tetragonal Au2ZnGa3 (space group #129) / r2SCAN meta-GGA / formation energy per atom -0.20 eV/atom
orthorhombic Mn2Pd2H (space group #64) / r2SCAN meta-GGA / maximum magnetic moment on an individual atom 3.76 Bohr magnetons / μ0M 0.00 T / absolute spin polarisation at the Fermi level 0.00 % / ferromagnetic stabilization energy relative to the lowest competing magnetic order -69.6 meV per magnetic atom
tetragonal TiIrF5 (space group #123) / r2SCAN+U / maximum magnetic moment on an individual atom 0.47 Bohr magnetons / μ0M 0.00 T / absolute spin polarisation at the Fermi level 0.00 % / ferromagnetic stabilization energy relative to the lowest competing magnetic order -5 meV per magnetic atom
LaFeAl (space group P4/nmm) / r2SCAN+rVV10 / crystallographic density Dx 5.66 g cm⁻³ / E_hull (compound itself excluded from the hull) 274 meV atom⁻¹ / cohesive energy per atom 4.33 eV/atom / electronic DOS g(EF) 0.65 per eV per atom
monoclinic Ir2Au3 (space group #10) / r2SCAN meta-GGA / average volume per atom 16.2 Å^3/atom
rhombohedral FeTa3O6F6 (space group #160) / r2SCAN+U+rVV10 / maximum magnetic moment on an individual atom 4.03 Bohr magnetons / μ0M 0.00 T / ferromagnetic stabilization energy relative to the lowest competing magnetic order -6 meV per magnetic atom
orthorhombic PbHg2F6 (space group #71) / r2SCAN meta-GGA / calculated VBM–CBM gap 2.41 eV
ZnGeSb2 (space group Pna21) / HSE06 hybrid DFT / calculated VBM–CBM gap 0.55 eV
triclinic Ag3Mn(NO3)F6 (space group #1), start: HSE06 / G₀W₀@HSE06 / G0W0 quasiparticle band gap with an HSE06 starting point 4.35 eV / smallest direct QP gap between same-spin bands from one-shot GW on HSE06 4.56 eV / CBM spin splitting ΔE_CBM (G₀W₀/HSE06) 0.75 eV / splitting between majority- and minority-spin valence band edges in HSE06-based G0W0 0.00 eV
tetragonal CsMn8GaGeSe4 (space group #123) / r2SCAN meta-GGA / compression modulus 22 GPa
cubic Co2FeAl(111) (space group #225) / r2SCAN meta-GGA / surface energy σ 2.98 J/m²
TlSe-type thallium indium diselenide / an optimally tuned hybrid with spin-orbit coupling / calculated VBM–CBM gap 1.06 eV; vs measured: band gap = 1.12 eV (thermal gap from electrical transport)